Simulation summary

formula & space group & measured & method & result \\
\hline
BaCuScS3 & Cmcm & band gap = 2.06 eV (powder, diffuse reflection spectroscopy) & DFT-HSE06 & calculated least direct gap 2.00 eV \\
Ra2YGaTe5 & P-1, triclinic & - & DFT-HSE06 & calculated least direct gap 2.22 eV \\
Sr2ZnN2 & I4/mmm & - & DFT-HSE06 & calculated least direct gap 1.67 eV \\
PdHfS2 & Pnma, orthorhombic & - & DFT-HSE06 & calculated least direct gap 1.61 eV; calculated band gap with spin-orbit coupling 1.38 eV \\
cubic RbGeBr3 & Pm-3m & - & r2SCAN+rVV10 & calculated least direct gap 0.44 eV \\
LiSiB & Pnma, orthorhombic & - & DFT-HSE06 & calculated least direct gap 0.26 eV; density 2.38 g/cm³; energy above competing phases 132 meV/atom \\
EuHfO3 & Pnma & - & DFT-HSE06 & calculated least direct gap 2.44 eV \\
Cs3CuO3 & Cmcm, orthorhombic & - & r2SCAN+rVV10 & calculated least direct gap 0.82 eV \\
YRhTe & F-43m, cubic & - & DFT-HSE06 & calculated least direct gap 0.96 eV \\
Rb2NiBr6 & Fm-3m & - & DFT-HSE06 & calculated least direct gap 0.89 eV \\
O3-NaTiO2 & R-3m & - & r2SCAN+U+rVV10 & calculated least direct gap 1.55 eV \\
Na2AuBi & Cmcm, orthorhombic & - & DFT-HSE06 & calculated least direct gap 0.68 eV; calculated band gap with spin-orbit coupling 0.37 eV \\
FeS2O7 & C2 & - & r2SCAN+U & calculated least direct gap 3.47 eV \\
bismuth copper oxytelluride & P4/nmm, tetragonal & - & DFT-HSE06 & calculated least direct gap 0.78 eV; density 8.88 g/cm³ \\
Hg2MoSe2 & P63/mmc & - & HSEsol & calculated least direct gap 0.94 eV; density 9.98 g/cm³; energy above competing phases 28 meV/atom \\
half-Heusler LuPtSb & F-43m & - & DFT-HSE06 & calculated least direct gap 0.53 eV \\
thallous iodide & I4/m, tetragonal & TlI (Cmcm): band gap = 2.8 eV & DFT-HSE06 & calculated least direct gap 2.69 eV \\
SrCuTeF & P4/nmm, tetragonal & - & DFT-r2SCAN & calculated least direct gap 1.84 eV \\
RbLa2CuS6 & Imm2, orthorhombic & - & DFT-HSE06 & calculated least direct gap 1.74 eV \\
half-Heusler yttrium palladium bismuthide & - & band gap = 0.1 eV (4.6 K, scanning tunnelling spectroscopy) & DFT-HSE06 & calculated least direct gap 0.33 eV \\
ScWO4 & Pnc2, orthorhombic & - & r2SCAN+U & calculated least direct gap 1.71 eV \\
KCuP2S6 & P1, triclinic & - & DFT-r2SCAN & calculated least direct gap 2.04 eV \\
hauerite (manganese disulfide) & Pa-3, cubic & - & r2SCAN+rVV10 & calculated least direct gap 1.20 eV \\
CaHBO3 & P21 & - & r2SCAN+rVV10 & calculated least direct gap 5.34 eV \\
Rb3LuF6 & P21/c, monoclinic & - & DFT-HSE06 & calculated least direct gap 8.20 eV \\
beta-K2Hg3Ge2S8 & - & - & DFT-HSE06 & calculated least direct gap 3.00 eV \\
NpF5 & I4/m & - & DFT-r2SCAN & calculated least direct gap 1.49 eV \\
IrSi3P3 & Cm, monoclinic & smallest direct gap = 1.8 eV (powder, diffuse reflectance) & DFT-PBE & calculated least direct gap 1.77 eV \\
K2PdI6 & P4/mnc, tetragonal & - & DFT-HSE06 & calculated least direct gap 0.84 eV \\
Sr2LuPaO6 & P21/c, monoclinic & - & DFT-HSE06 & calculated least direct gap 5.45 eV \\
SO3I2Cl & C2/m, monoclinic & - & HSE06+D3 & calculated least direct gap 1.22 eV; density 3.91 g/cm³; energy above competing phases 49 meV/atom \\
MgWN2 & P63/mmc, hexagonal & - & r2SCANh & calculated least direct gap 2.41 eV; calculated band gap with spin-orbit coupling 1.61 eV; density 10.21 g/cm³; energy above competing phases -214 meV/atom \\